ordered ZnSn<sub>0.5</sub>Ge<sub>0.5</sub>O<sub>3</sub> (#146), under uniaxial strain of -1% in the [0001] direction
functional: SevenNet-0 (machine-learned potential)
volume per atom: 11.1 A^3/atom

NaAgO (#216)
functional: PBE
volume per atom: 15.4 A^3/atom
experimental value: NaAgO (I-4m2): volume = 17.37 Å³/atom (diffraction)

rock-salt SrTe
functional: PET-OMat-S (machine-learned potential)
volume per atom: 38.0 A^3/atom

FeCo<sub>2</sub> (#160), biaxially strained by -3% in the (10-10) plane
functional: PBEsol
volume per atom: 10.6 A^3/atom

Li4AgBr5 (I4/mmm), at 2 GPa
functional: PBE
volume per atom: 20.9 A^3/atom

Nb2O5 (Pbam), -0.5% uniaxial strain along [010]
functional: r²SCAN
volume per atom: 17.2 A^3/atom
experimental value: unstrained Nb2O5 (C2/c): volume = 11.91 Å³/atom (diffraction)

tetragonal Mo5Si3 (I4/mcm), +0.5% biaxial strain in the (001) plane
functional: AM05
volume per atom: 14.1 A^3/atom
experimental value: unstrained Mo5Si3 (I4/mcm): volume = 14.17 Å³/atom (diffraction)

Pt6AgIn (P4/mmm), -1% biaxial strain in the (110) plane
functional: PBEsol
volume per atom: 15.5 A^3/atom

TeMoO<sub>6</sub> (#99)
functional: PW91
volume per atom: 13.8 A^3/atom

layered LiCoO2
functional: PBE
volume per atom: 8.2 A^3/atom
experimental value: volume = 8.04 Å³/atom (298 K, diffraction)

HfWO<sub>4</sub> (#4)
functional: PBE
volume per atom: 11.1 A^3/atom

CuPt-ordered In<sub>0.5</sub>Ga<sub>0.5</sub>Sb (#160), under uniaxial strain of +1% in the [0001] direction
functional: PET-OMAD-S (machine-learned potential)
volume per atom: 31.7 A^3/atom